Simulation summary

With HISS, we obtain for Ba4GeP in P4/mmm an elastic constant C33 of 58.03 GPa, an elastic constant C44 of 8.60 GPa, a Poisson's ratio (Hill average) of 0.297, a longitudinal speed of sound in a polycrystal of 3.195 km/s, a transverse speed of sound in a polycrystal of 1.717 km/s and an elastic Debye temperature of 166.5 K.
With optB88-vdW, we obtain for NbIrCuAl in F-43m a lowest optical phonon at the zone centre (negative if imaginary) of 102.3 cm⁻¹.
With PET-OMAD-S (machine-learned potential), we obtain for SnIr$_{3}$Ti$_{3}$Li$_{3}$Si$_{2}$ in Imm2, orthorhombic a volume of 14 Å³ per atom.
Calculations on SnTe in R$\bar{3}$m, rhombohedral (+1.5% (0001) biaxial strain) with r²SCAN+rVV10 (remark: without LO-TO splitting) yield a top optical phonon of 165 cm⁻¹.
With PBEsol, we obtain for SrMn2As2 in I4/mmm (at 0.5 GPa) a net moment of 0.0 μB per atom.
With r²SCAN+rVV10, we obtain for ZrNiO$_{3}$ in R$\bar{3}$, rhombohedral (+1% (10$\bar{1}$0) biaxial strain) a largest spin moment on one atom of 1.687 μB, an energy relative to the unstrained cell of 1.669 meV/atom and a mean in-plane stress, positive in tension of 2.376 GPa.
Calculations on AlN in F-43m (+3% biaxial strain in the (001) plane) with MEAM (force field) yield a volume of 10 Å³ per atom. Experimentally, unstrained AlN (P63mc) has a volume of 10.43 Å³/atom (diffraction).
Calculations on PdPtF6 in R-3 with PBEsol yield a density of states within about 0.2 eV of the Fermi level of 1.166 states/eV per atom.